Calculated properties

Measurements on KAgSe (P4/nmm) find a volume of 25.84 Å³/atom (diffraction). Calculations on KAgSe (P63/mmc) with r²SCAN+rVV10 yield a volume of 26.4 Å³ per atom. With r²SCAN+rVV10, we obtain for NiCo2Te6 (P-31m) a volume of 22.6 Å³ per atom. With r²SCAN+U, we obtain for Cs3Rb2VF9 (P-1) a volume of 21.8 Å³ per atom. When PtF5 (P21/c) is measured, the volume is 14.00 Å³/atom (293 K, diffraction). Calculations on platinum(V) fluoride (P21/c) with r²SCAN+rVV10 yield a volume of 12.5 Å³ per atom.